{"compound": "AlVO3", "space_group": "C2/m", "method": "DFT-r2SCAN", "highest spin magnetic moment among all atomic sites [μB]": 1.869}
{"compound": "TiVO4", "space_group": "I41md", "method": "DFT-r2SCAN", "electronic density of states near the Fermi level (within about 0.4 eV) [states/eV per atom]": 0.283, "spin polarisation near the Fermi level [%]": 99.85, "highest spin magnetic moment among all atomic sites [μB]": 1.054, "mixing enthalpy with respect to P42/mnm VO2 and P42/mnm TiO2 [meV atom⁻¹]": 21.64}
{"compound": "In2BiO5", "space_group": "C2/c", "system": "(100) face, film thickness 10.3 Å", "method": "DFT-HSE06", "remark": "doubtful: the cell's symmetry or starting geometry may have kept it from a lower structure", "electronic density of states near the Fermi level (within about 0.2 eV) [states/eV per atom]": 0.219}
{"compound": "Sr2MgAu4In3", "space_group": "C222", "system": "Li-for-Au substitution (Li_{Au}) (site 1 of 3), substitution level 1/12", "method": "r²SCAN+SOC", "remark": "doubtful: it includes the strain energy of another functional's geometry", "substitution energy [eV]": 0.20}
{"compound": "Zn13AgTi14O42", "space_group": "R3", "method": "DFT-HSE06", "calculated largest energy gap near the Fermi level [eV]": 2.543, "calculated electronic gap between occupied and empty levels [eV]": 1.242, "highest spin magnetic moment among all atomic sites [μB]": 0.483}
{"compound": "Fe2Ge3", "space_group": "P-4c2", "system": "neutral Ge vacancy (V_{Ge}) (5-fold site), germanium-rich, 40 atoms/cell", "method": "DFT-PBEsol", "defect formation enthalpy ΔHf [eV]": 3.11}
{"compound": "In3As2Sb", "space_group": "Cmc2_1", "system": "(110) face, film thickness 4.3 Å", "method": "HISS", "calculated electronic band gap [eV]": 2.51}
{"compound": "Nb2Ru", "space_group": "P-3m1", "system": "(10-10) surface, 7.8 Å film", "method": "DFT-r2SCAN", "WF [eV]": 3.95}
{"compound": "PdGeSe4", "system": "freestanding sheet", "method": "TASK", "EA [eV]": 5.02}
{"compound": "Y2GeAs", "system": "(010)-oriented film, roughly 11 angstroms thick, using the ordered phase's crystallographic axes, outermost yttrium atoms replaced by lutetium", "method": "optB86b-vdW", "WF [eV]": 4.28}
{"compound": "V", "space_group": "Im-3m", "system": "(111) surface, 3.4 Å film", "method": "DFT-HSE06", "calculated electronic band gap [eV]": 0.00, "experiment": "bulk V (Im-3m): band gap = 0 eV (a metal, no gap)"}
{"compound": "β-silicon nitride", "system": "Nb-for-Si substitution (Nb_{Si}), doped with 16.7% niobium", "method": "DFT-HSE06", "remark": "doubtful", "total spin moment per cell [μB]": 0.500}
{"compound": "NbVP", "space_group": "P31m", "method": "DFT (LDA)", "electronic density of states near the Fermi level (within about 0.4 eV) [states/eV per atom]": 0.641}
{"compound": "TlFeSe2", "space_group": "C2/m", "system": "(100) face, film thickness 15.4 Å", "method": "DFT-HSE06", "remark": "not the ground state; doubtful", "electronic density of states near the Fermi level (within about 0.2 eV) [states/eV per atom]": 0.310}
{"compound": "Bi2S2Se", "system": "As substituting for Se in a sheet, 1 in 7", "method": "MACE-MPA-0 (machine-learned potential)", "substitution energy [eV]": 1.26}
{"compound": "Sr2Pd2Ag", "space_group": "P4/mbm", "system": "Zn-for-Pd substitution (Zn_{Pd}), substitution level 1/12", "method": "DFT-HSE06", "electronic density of states near the Fermi level (within about 0.4 eV) [states/eV per atom]": 0.369}
{"compound": "Fe5Co4Ge", "space_group": "C2/m", "system": "(100) face, film thickness 5.7 Å", "method": "PET-OMat-S (machine-learned potential)", "surface energy per unit area [J m⁻²]": 2.75}
{"compound": "SrCaInN", "space_group": "Cmcm", "system": "(001) face, film thickness 14.8 Å", "method": "DFT-PBEsol", "surface energy per unit area [J m⁻²]": 0.64}
{"compound": "WPd3Cu2", "space_group": "P4/mmm", "system": "V substituting for W, 1 in 4", "method": "DFT-r2SCAN", "substitution energy [eV]": -0.52}
{"compound": "YNi6Ge6", "space_group": "P6/mmm", "system": "(10-11) face, film thickness 7.7 Å", "method": "r²SCAN+rVV10", "WF [eV]": 4.72}
{"compound": "Mg3Pt2PdGa3", "space_group": "P-62m", "system": "(10-10) face, film thickness 18.1 Å", "method": "r²SCAN+D3(BJ)-ATM", "remark": "doubtful: it includes the strain energy of another functional's geometry", "surface energy per unit area [J m⁻²]": 1.46}
{"compound": "Ti4CoSn", "space_group": "P4/mcc", "method": "DFT-r2SCAN", "electronic density of states near the Fermi level (within about 0.4 eV) [states/eV per atom]": 1.200}
{"compound": "TiNiSi", "space_group": "P-62m", "system": "(10-10) face, film thickness 5.2 Å", "method": "DFT-HSE06", "electronic density of states near the Fermi level (within about 0.2 eV) [states/eV per atom]": 0.495}
{"compound": "Nb4Rh", "space_group": "R-3m", "method": "HISS", "electronic density of states near the Fermi level (within about 0.2 eV) [states/eV per atom]": 0.523}
{"compound": "ordered Mg0.5Zn1.5SnO4", "space_group": "C2/m", "system": "N-for-O substitution (N_{O}) (next to 1 Mg, 2 Sn and 1 Zn), substitution level 1/16", "method": "DFT-r2SCAN", "lattice constant a [Å]": 10.56, "unit-cell edge length b [Å]": 6.245, "c lattice constant [Å]": 6.013, "avg. dopant–NN distance (4 neighbors) [Å]": 2.150, "volume change per atom [%]": 0.839}
{"compound": "BiSbO4 (bismuth antimonate)", "space_group": "I4_1/a", "method": "HSEsol+SOC", "volume [Å3/atom]": 13.2, "experiment": "BiSbO4 (C2/c): volume = 12.86 Å³/atom (293 K, diffraction)"}
{"compound": "Zn7Se6Te", "space_group": "Imm2", "system": "neutral Se vacancy (V_{Se}) (site 2 of 3), 28-atom cell, chemical potentials of the pure elements", "method": "DFT-HSE06", "remark": "doubtful: it includes the strain energy of another functional's geometry", "defect formation enthalpy ΔHf [eV]": 3.59}
{"compound": "Hf6N5", "space_group": "C2/m", "method": "DFT-r2SCAN", "electronic density of states near the Fermi level (within about 0.4 eV) [states/eV per atom]": 0.336}
{"compound": "CuNbO3", "space_group": "P-1", "system": "(010) face, film thickness 13.5 Å", "method": "r²SCAN+D3(BJ)-ATM", "calculated electronic band gap [eV]": 1.26, "experiment": "bulk CuNbO3 (C2/m): band gap = 1.89 eV (powder, diffuse reflectance)"}
{"compound": "Ti2Nb3N5", "space_group": "C2/m", "system": "(010) face, film thickness 6.5 Å", "method": "DFT-PBEsol", "remark": "doubtful: the cell's symmetry or starting geometry may have kept it from a lower structure", "surface energy per unit area [J m⁻²]": 1.56}
{"compound": "SrRhGa", "space_group": "P4/nmm", "method": "DFT-PBEsol", "bulk modulus K [GPa]": 41}
{"compound": "MnFe4PtNi2", "space_group": "Cm", "system": "(010) face, film thickness 4.1 Å", "method": "DFT (LDA)", "remark": "doubtful: it includes the strain energy of another functional's geometry", "surface energy per unit area [J m⁻²]": 2.98}